AlKO4Ti (space group P31c) | HSE06 hybrid DFT | magnetic moment per atom 0.0 μB per atom
Na2BaTi2Si4O14 (space group Ima2) | r2SCAN meta-GGA | magnetic moment per atom 0.0 μB per atom
CdCu2S2 (space group C222) | r2SCAN meta-GGA | magnetic moment per atom 0.0 μB per atom
AcPt (space group Pnma) | DFT (PBE) | magnetic moment per atom 0.0 μB per atom
ZrPtSn (space group F-43m) | DFT (PBE) | magnetic moment per atom 0.0 μB per atom
C5Ca4Ni3 (space group C2/m) | r2SCAN meta-GGA | magnetic moment per atom 0.0 μB per atom
BaO3Ru (space group Cmcm) | r²SCAN+rVV10 | magnetic moment per atom 0.0 μB per atom; vs measured: BaO3Ru (3C cubic perovskite, Pm-3m): saturation moment per atom 0.16 μB
adamite-type HO5PZn2 | r²SCAN+rVV10 | magnetic moment per atom 0.0 μB per atom
Cu3Ni2S12 (space group P2/m) | r²SCAN+rVV10 (remark: the magnetic order is undecided) | magnetic moment per atom 0.1 μB per atom
Zr2FeNi3 (space group R-3m) | r2SCAN meta-GGA | magnetic moment per atom 0.4 μB per atom
Mg2Sb2Sr (space group P-3m1) | DFT (PBE) | magnetic moment per atom 0.0 μB per atom
BiNa5Tl2 (space group R3m) | r2SCAN meta-GGA | magnetic moment per atom 0.0 μB per atom
double perovskite Ba2FeMoO6 (space group Fm-3m) | r2SCAN meta-GGA | magnetic moment per atom 0.4 μB per atom; vs measured: saturation moment per atom 0.37 μB (polycrystal, 8 K, SQUID magnetometry)
Be4Gd7LaO16 (space group P1) | r2SCAN meta-GGA (remark: the magnetic order is undecided) | magnetic moment per atom 0.2 μB per atom
Cl2Pb (space group Fm-3m) | r2SCAN meta-GGA | magnetic moment per atom 0.0 μB per atom
AuLaPt (space group Pmma) | r²SCAN+rVV10 | magnetic moment per atom 0.0 μB per atom
RbS2Sm (space group R-3m) | r²SCAN+rVV10 (remark: 4f moments left out) | magnetic moment per atom 0.0 μB per atom
BiSm3 (space group I-4) | r2SCAN meta-GGA (remark: 4f moments left out) | magnetic moment per atom 0.1 μB per atom
Mo2NaO8Tl3 (space group P-3m1) | r2SCAN meta-GGA | magnetic moment per atom 0.0 μB per atom
C2CaCuO6 (space group P-1) | r2SCAN meta-GGA | magnetic moment per atom 0.1 μB per atom
Cs2Ge3O9Ti (space group P63/m) | r²SCANh | magnetic moment per atom 0.0 μB per atom
Pt3RhTe5 (space group P-3m1) | r²SCAN+rVV10 | magnetic moment per atom 0.0 μB per atom
Ac2MnO6Pb (space group Fm-3m) | r²SCAN+U | magnetic moment per atom 0.0 μB per atom
GdGeRu (space group Pnma) | r2SCAN meta-GGA | magnetic moment per atom 2.4 μB per atom
La2Mo5N9 (space group P4/mmm) | r2SCAN meta-GGA | magnetic moment per atom 0.0 μB per atom
CaNi2O4 (space group P21/m) | r²SCAN+U | magnetic moment per atom 0.0 μB per atom
BiNa3O4 (space group Cmmm) | r2SCAN meta-GGA | magnetic moment per atom 0.0 μB per atom
Ag3S4Ta (space group Pmn21) | r2SCAN meta-GGA | magnetic moment per atom 0.0 μB per atom
NRbS2V2 (space group P4/mmm) | r²SCAN+rVV10 | magnetic moment per atom 0.0 μB per atom
NaMnTiTe4 (space group Pm) | r2SCAN meta-GGA (remark: the magnetic order is undecided) | magnetic moment per atom 0.6 μB per atom
MnO(OH)2 (space group Cm) | r²SCAN+U+rVV10 | magnetic moment per atom 0.0 μB per atom
Pd5Sn3 (space group Cmcm) | DFT (PBE) | magnetic moment per atom 0.0 μB per atom